First-principles data

Crystal, Symmetry, System, measured, Method, Remark, Result
Y2Cu9Co3As7, P-6, -, -, PBE, -, V/N 14.9 Å³/atom
Sb2STe2, R3m, "+1% biaxial strain in the (0001) plane, other dimensions held", -, LDA (VWN), "doubtful: the k-points may have missed a band edge, or a crossing of bands", computed band gap 0.45 eV
Ca3H2I4, I4/mmm, at 1.5 GPa, -, PBEsol, -, V/N 34.6 Å³/atom
Na9Sn4, Cmcm, +1% biaxial strain in the (001) plane, -, r2SCAN, -, maximum distance from Na to its first-shell neighbors 4.074 Å; ε_zz (z normal to the (001) plane) -0.100 %
Se, P3121, "-2.4% biaxial strain in the (0001) plane, other dimensions held", -, SevenNet-l3i5+D3(BJ) (machine-learned potential), -, strain energy E_s 5.695 meV/atom; average in-plane stress (σ_xx + σ_yy)/2 (tensile > 0) -1.630 GPa
L11 PtCo, No. 166, -, PtCo (P4/mmm): density = 15.5 g/cm³ (equiatomic permanent-magnet alloy), PBEsol, not the ground state, density 16.21 g/cm3; mean distance to the closest neighbouring atom 2.608 Å; cell parameter a 2.673 Å; lattice parameter c 12.61 Å; Pt-site bond length averaged over the 12 nearest neighbours 2.640 Å
AuPdSn₂, No. 164, -, -, PBE, without LO-TO splitting, highest phonon wavenumber at q = 0 (without LO–TO splitting) 167 cm-1
TaNb₃N₄, No. 25, -1% biaxial strain in the (001) plane, -, PBEsol, -, maximum distance from Nb to its first-shell neighbors 2.197 Å; ε_zz (z normal to the (001) plane) 0.650 %
MgZn2S3, Cc, +5.4% shear strain between [001] and [010], -, PBEsol, -, computed band gap 2.29 eV
RhAl, No. 156, -, -, PBE, -, Debye temperature from elastic constants 383.1 K
rhombohedral Sb, -, -, "highest zone-centre phonon = 149.2 cm⁻¹ (rhombohedral beta-phase (grey arsenic type), Raman spectroscopy)", CHGNet 0.3.0 (machine-learned potential), without LO-TO splitting, highest phonon wavenumber at q = 0 (without LO–TO splitting) 54 cm-1
ZnFe₂Se₄, No. 227, -, -, PBE, -, net spin moment 0.29 μB per atom